Simulation summary

Cs12MnIr3F28 in Immm, (011) surface by r2SCAN → E_surf 0.26 J/m2
Gd3CuO6 in P-1, #2 by r²SCAN+U → cell volume per atom 13.4 Å³ per atom
Pb3(BO3)2 in C2/m by HSE06+D3 → calculated bandgap 3.81 eV
Y8B31C in Imm2, #44, NSP calculation by r2SCAN → cell volume per atom 10.0 Å³ per atom
IrAl15Bi8As8 in C2, #5 by r²SCAN+rVV10 → magnetic moment 0.00 μB/atom
TaIrSi in Pnma, (111) surface by r²SCAN+rVV10 → vacuum work function 4.63 eV
KAsSe2 in Cc, #9 by r2SCAN → bulk elastic modulus 12 GPa
ordered Ag2BeSiTe3.875Se0.125 in P1, #1 by HSEsol → calculated band gap with SOC 1.52 eV, D_calc 5.84 g/cm³, E_hull (compound itself excluded from the hull) 5 meV/atom
Pd2ThO4 in I41/a, #88 by r2SCAN → magnetic moment 0.00 μB/atom
MnIrO4(101) surface in I41md, #109 by r2SCAN (remark: may be polar) → E_surf 1.88 J/m2
SrIrIn2 in Cmcm, #63 by PBEsol → surface energy of the most stable facet and termination 0.60 J/m2, work function ϕ of the energetically favoured termination of the easiest-to-form crystal face 2.42 eV
CoNb2O6 in P42/mnm, #136 by r²SCAN+rVV10 → ΔHf -2.57 eV atom⁻¹
Cu2InBSe4 in C2, no spin by r2SCAN → D_calc 5.78 g/cm³, cohesive energy (E_coh) 3.66 eV atom⁻¹
Ba8CrZn7As8F8 in I-4m2, #119 by r²SCANh → magnetic moment 0.12 μB/atom
La3Al5O12 in Ia-3d by an estimate of Ce³⁺'s light (PBEsol ΔSCF and a learned potential's force constants, scaled to measurement) → estimated photon energy of 5d → 4f emission from trivalent cerium 2.00 eV
TaMoTe4 in Pmn21, #31 by r²SCAN+D4 → resistivity scaling figure of merit ρ0 × λ 37.6 10⁻¹⁶ Ω m², resistivity times electron mean free path along the axis where the product is smallest 21.3 10⁻¹⁶ Ω m², resistivity × electron MFP, worst axis 100.2 10⁻¹⁶ Ω m², current spin polarisation (positive for majority spin) 0.00 %
HfNb5C6 in C2/m, #12, v_C^× defect by r2SCAN → vacancy-induced change in total magnetic moment 0.00 μB
matlockite-type SrBrF by HSE06+D3 → calculated bandgap 6.37 eV
Ho2AlSi2(121) surface in Immm, #71 by r2SCAN (remark: on (121), next to Al, Ho and Si) → dissociative chemisorption energy of N2 with fragments on neighbouring sites at the r²SCAN level -2.56 eV
Cu3AuAl4Te8 in P1, #1 by r²SCAN+rVV10 → shear modulus μ 25 GPa, modulus of elasticity in tension 66 GPa
γ-In2Se3 in P61, #169 by HSE06 → calculated bandgap 1.98 eV; vs experiment: band gap = 1.81 eV (γ)
Hf3Nb2Al3 in P63/mcm, #193 by PBEsol → ΔHf -0.33 eV atom⁻¹
Gd2Sb(112) surface in I4/mmm, #139 by r²SCAN+rVV10 → vacuum work function 3.45 eV
Th2Fe3B6 in Cmmm, #65, NSP calculation by r2SCAN → D_calc 9.32 g/cm³, cohesive energy (E_coh) 6.06 eV atom⁻¹, total DOS at the Fermi energy 0.695 per eV per atom